Calculated properties

HSE06 hybrid DFT gives Ruddlesden–Popper K2SrTa2O7 (-1% [110] uniaxial strain) a volume of 14.3 Å³ per atom. Experiment gives unstrained K2SrTa2O7 (I4/mmm) a volume of 14.42 Å³/atom (diffraction).
DFT-LDA predicts that cadmium metagermanate (CdGeO3) [R-3c] has a mean electron mass of 0.18 electron masses.
MACE-MPA-0 (machine-learned potential) gives Zn4Cd6SeSTe8 [P1] ((001) in-plane biaxial strain of +1%) an energy relative to the unstrained cell of 1.065 meV/atom and a mean in-plane stress, positive in tension of 0.531 GPa.
r2SCAN meta-GGA predicts that ScSiGeTaO8 [I-4m2] ((001) in-plane biaxial strain of +1.6%) has a volume of 11.1 Å³ per atom.